DFT results

crystal, space group, case, measured, theory, remark, volume [Å3/atom]
trigonal Cd2ZnSe3, "P3m1, no. 156", -, -, Stillinger-Weber (force field), -, 25.9
trigonal Al3P2As, "P3m1, no. 156", -, -, GFN1-xTB (tight binding), -, 21.5
Bi2AlGaO6, R-3, at 15 GPa, -, PET-OMAD-S (machine-learned potential), -, 10.4
VCo2NiSi2, P21/m, +0.5% uniaxial strain along [001], -, GGA-PBEsol, -, 11.2
bcc zirconium, -, -, volume = 23.72 Å³/atom (diffraction), rSCAN, -, 22.8
L21 Ni2CuSn, -, -, volume = 13.05 Å³/atom (diffraction), GGA-PBEsol, -, 12.8
cubic Sb (elemental antimony), "Pm-3m, no. 221", started as R-3m, volume = 31.55 Å³/atom (diffraction), LDA, -, 28.4
WP2, C2/m, at 6 GPa, WP2 (C2/m) at ambient pressure: volume = 14.60 Å³/atom (diffraction), GGA-PBE, -, 14.4
rhombohedral ordered W0.5Mo0.5, "R-3m, no. 166", -, -, LDA, -, 15.6
tetragonal Sc2AlN3, "I4/mmm, no. 139", -, -, GGA-PBE, -, 10.6
MgAg4Cd2Sn, R-3m, -, -, MACE-MPA-0 (machine-learned potential), -, 19.8
InBN2, R3, at 5 GPa, -, r²SCAN+D3(BJ), -, 11.6
rutile MnF2, P42/mnm, -, volume = 13.10 Å³/atom (diffraction), LDA+U, not the ground state, 12.5
orthorhombic SnGeO2S2, "Cmmm, no. 65", -, -, MACE-MPA-0 (machine-learned potential), -, 16.3
rhombohedral BiAlO3, -, -, -, GGA-PBEsol, -, 11.0
tetragonal SnF4 (tin tetrafluoride), "I4/mmm, no. 139", -0.8% biaxial strain in the (001) plane, unstrained SnF4 (I4/mmm): volume = 13.01 Å³/atom (diffraction), rev-vdW-DF2, -, 13.2